DFT results

compound; space group; system; theory; result; measured
Ba2SrCa3Mg6; C2/m, no. 12; -; hybrid DFT (HSE06); "DOS near E_F (about ±0.4 eV) 0.758 states/eV per atom; highest phonon frequency at q = 0 for the cell used in the calculation 180.0 1/cm; mixing enthalpy with respect to P4/mmm BaCaMg2 and P4/mmm SrCaMg2 0.582 meV atom⁻¹"; -
Sn3Si7; I-4m2, no. 119; biaxial ε_∥ = -0.5%, (001) plane; SevenNet-0 (machine-learned potential); V/N 23.9 A^3/atom; -
Ti2MoRu; P4/mmm, no. 123; -; DFT (r2SCAN); min. optical phonon freq. at Γ (imag. as negative) 147.5 1/cm; -
Al4P2AsSb; Amm2, no. 38; biaxial ε_∥ = -0.75%, (001) plane; DFT-PBEsol; "energy difference ΔE with respect to the unstrained lattice 0.902 meV atom⁻¹; average in-plane normal stress (+ tensile, − compressive) -0.833 GPa"; -
Ir; R-3m; -; hybrid DFT (HSE06); "DOS near E_F (about ±0.2 eV) 0.744 states/eV per atom; mean carrier speed at the Fermi energy 7.102 10⁵ m/s"; -
P; Amm2, no. 38; biaxial ε_∥ = +2%, (001) plane; DFT (LDA); V/N 19.4 A^3/atom; unstrained P (Cmce): volume = 19.03 Å³/atom (293 K, diffraction)
Ti5NbCN5; P3m1, no. 156; -; hybrid DFT (HSE06); V/N 9.6 A^3/atom; -
Hf3ZrO8; P-4m2, no. 115; -; DFT (r2SCAN); calculated VBM–CBM gap 4.94 eV; -